Li2NiMn3O8 (P4332): calculated and measured properties

Net moment
- calculated, r2SCAN: 0.5 μB/atom
- calculated, r2SCAN+U: 0.5 μB/atom
- expt.: 0.4571 μB (saturation moment per atom, cation-ordered cubic spinel, powder, 2 K, VSM magnetization isotherm)